| formula | space group | functional | E_g (r2SCANh) [eV] | minimum direct gap minus fundamental gap from r2SCANh [eV] | lab value |
|---|---|---|---|---|---|
| Fe2O(PO4) | C2/c | r2SCANh | 0.35 | 0.18 | - |
| Ba2VO4 | P21/c, No. 14 | r2SCANh | 1.82 | 0.04 | - |
| Na2Mn3O7 | P-1, No. 2 | r2SCANh | 3.06 | 0.03 | - |
| YVO3 | Pnma, No. 62 | r2SCANh | 1.64 | 0.02 | band gap = 1.5 eV (orthorhombic perovskite, G-type spin and C-type orbital order, single crystal, 10 K, reflectivity with Kramers-Kronig analysis) |
| ZnVAs2S6 | C2, No. 5 | r2SCANh | 1.61 | 0.13 | - |
| Sr2NiMoO6 | I4/m, No. 87 | r2SCANh | 3.07 | 0.00 | Sr2NiMoO6 (I4/m): band gap = 2.1 eV (nanostructure, optical absorption) |
| CoGa2O4 | Fd-3m | r2SCANh | 2.90 | 0.26 | optical gap = 3.55 eV (spinel, single crystal, pseudo-direct, optical absorption) |
| Ba3FeSbO7 | I4mm, No. 107 | r2SCANh | 2.24 | 0.53 | - |